First-principles data

Within DFT-r2SCAN, cubic Gd4RhCd intermetallic (space group F-43m, No. 216) is found to have a principal component of the electric field gradient at the rhodium site of 10.6 ×10²¹ V/m², a (Vxx − Vyy)/Vzz at the Rh site of 0.11, a principal component of the electric field gradient at the cadmium site of -2.01 ×10²¹ V/m² and a (Vxx − Vyy)/Vzz at the Cd site of 0.41.

Within DFT-r2SCAN, rhombohedral Y8C3Se4S (space group R-3m, No. 166) is found to have an imaginary dielectric function ε2 (interband only) at 0.5 eV of 9.4, an imaginary dielectric function ε2 (interband only) at 0.75 eV of 2.9, an imaginary dielectric function ε2 (interband only) at 1 eV of 1.4, an imaginary dielectric function ε2 (interband only) at 1.25 eV of 1.0, an imaginary dielectric function ε2 (interband only) at 1.5 eV of 0.98 and an imaginary dielectric function ε2 (interband only) at 2 eV of 6.1.

ZnVSi2O6 (space group C2/c) was studied in r2SCAN+U, where its absolute value of eQV_zz/h at the vanadium nucleus equals 2.52 MHz, its highest V NQR frequency equals 0.524 MHz, its principal component of the electric field gradient at the silicon site equals -2.49 ×10²¹ V/m² and its (Vxx − Vyy)/Vzz at the Si site equals 0.31.

Within DFT-r2SCAN, tetragonal FePd2Pt intermetallic (space group P4/mmm, No. 123) is found to have a g(EF) of 0.62 per eV per atom.

Within r2SCAN+U, monoclinic rubidium plutonium fluoride (Rb5Pu2F12) (space group C2/m, No. 12) is found to have a shortest Pu–F bond length of 2.26 Å and a shortest Rb–F bond length of 2.73 Å.

tetragonal Fe3Au2 intermetallic (space group I4/mmm, No. 139) was studied in DFT-r2SCAN, where its Au magnetic moment equals 0.07 Bohr magnetons.

SrInNbO5 (space group C2/c) was studied in DFT-r2SCAN, where its valence-band hole effective mass at an angle of 15° to the reciprocal axis c* equals 1.7 m_e, its mh at 15° to [100] equals 4.1 m_e and its hole mass along the b-axis equals 7.0 m_e.

Within DFT-r2SCAN, tetragonal zirconium manganese boride (Zr2MnB2) (space group P4/mbm, No. 127) is found to have a cell volume per atom of 13.4 Å³/atom.

hexagonal niobium disilicide was studied in DFT-r2SCAN, where its shear modulus equals 151 GPa, its E equals 356 GPa, its Poisson's ratio equals 0.18, its crystal density equals 5.67 g cm⁻³, its bulk modulus equals 182 GPa and its universal anisotropic index equals 0.05. In the lab, it shows a shear modulus of 153.2 GPa (single crystal, resonant ultrasound spectroscopy), a Young's modulus of 362 GPa, a Poisson's ratio of 0.18 (single crystal, isotropic average of resonant ultrasound elastic constants), a density of 5.6 g/cm³ (hexagonal) and a bulk modulus of 191.5 GPa (single crystal, resonant ultrasound spectroscopy).

K2NbOF5 (space group I4) was studied in DFT-r2SCAN, where its cell volume per atom equals 17.4 Å³/atom.

monoclinic lanthanum scandium vanadium sulfide (La2ScVS6) (space group P21/c, No. 14) was studied in DFT-r2SCAN, where its principal component of the electric field gradient at the lanthanum site equals -7.39 ×10²¹ V/m², its (Vxx − Vyy)/Vzz at the La site equals 0.18, its absolute value of eQV_zz/h at the lanthanum nucleus equals 36.8 MHz, its highest La NQR frequency equals 7.86 MHz, its principal component of the electric field gradient at the scandium site equals 1.51 ×10²¹ V/m² and its (Vxx − Vyy)/Vzz at the Sc site equals 0.39.

Within DFT-r2SCAN, tetragonal AuAg2GeS4 (space group I-42m, No. 121) is found to have a calculated band gap of 0.00 eV.